{"formula": "TaZr2Te6", "sg": "C2/m, monoclinic", "case": "+1.5% shear, axes [100] and [010]", "xc": "r2SCAN+D3(BJ)", "mean density of states in a window of roughly ±0.2 eV centred on E_F [states/eV per atom]": 0.432, "strain energy E_s [meV/atom]": 0.495, "shear stress τ [GPa]": 0.367}
{"formula": "Sc4Sb3Se", "sg": "Cmmm, orthorhombic", "xc": "DFT-r2SCAN", "unit-cell parameter a [Å]": 8.207, "unit-cell edge length b [Å]": 11.58, "c-axis lattice parameter [Å]": 4.091, "theoretical density [g/cm³]": 5.332, "mean nearest-neighbour distance [Å]": 2.876, "shortest Se–X distance (X in the first shell) [Å]": 2.853}
{"formula": "Ga2PbSe2Te2", "sg": "Cccm, orthorhombic", "xc": "SCAN+rVV10", "V/N [Å³/atom]": 29.1}
{"formula": "PbHSeBr", "sg": "P63mc", "xc": "r2SCANh", "V/N [Å³/atom]": 28.3}
{"formula": "gallium(III) selenide", "sg": "Pnma, orthorhombic", "case": "keeping the Sb2Se3 lattice", "xc": "PBE0-1/3", "remark": "doubtful", "optical constant n at 193 nm": 2.686, "imaginary refractive index (193 nm)": 1.503, "experiment": "unstrained Ga2Se3 (F-43m): refractive index = 2.7 (Wemple-DiDomenico fit to the index from reflectance below the gap)"}
{"formula": "Au6MnTa", "sg": "C2/m, monoclinic", "xc": "HSEsol", "V/N [Å³/atom]": 16.7}
{"formula": "C8H12P4", "sg": "P-1, triclinic", "xc": "HSE06+D3(BJ)", "m_e* [m0]": 1.73}
{"formula": "AgK5O2Se", "sg": "P4/mmm, tetragonal", "xc": "PET-MAD-S 1.6 (machine-learned potential)", "softest optical mode frequency at q = 0 (negative if unstable) [cm^-1]": 55.65}